Simulation summary

copper scandium oxide (space group P3m1), at 4 GPa | PBEsol+U | average volume per atom: 11.6 Å3/atom [measured: CuScO2 (P63/mmc) at ambient pressure: volume = 12.78 Å³/atom (11 K, diffraction)]
tungsten trisulphide (space group P4/nmm) | rev-vdW-DF2 | average volume per atom: 28.9 Å3/atom
zirconium titanium vanadium oxide (ZrTiV2O8) (space group C222), -1.5% uniaxial strain along [100] | PET-OMat-S (machine-learned potential) | average volume per atom: 12.3 Å3/atom
MgH2 (space group Pa-3) | WC | average volume per atom: 9.2 Å3/atom [measured: MgH2 (P42/mnm): volume = 10.27 Å³/atom (diffraction)]
LuYO3 (space group P3m1), -0.5% uniaxial strain along [11-20] | PET-OMat-S (machine-learned potential) | average volume per atom: 13.2 Å3/atom
chromium molybdenum nitride (CrMoN2) (space group P-3m1), +0.5% biaxial strain in the (10-10) plane | GGA-PBE (remark: doubtful) | average volume per atom: 9.2 Å3/atom
ytterbium (space group Im-3m) | PET-OMat-S (machine-learned potential) | average volume per atom: 30.0 Å3/atom [measured: Yb (Fm-3m): volume = 41.28 Å³/atom (diffraction)]
Pb2SSe (space group Pmm2) | GGA-PBE | average volume per atom: 28.8 Å3/atom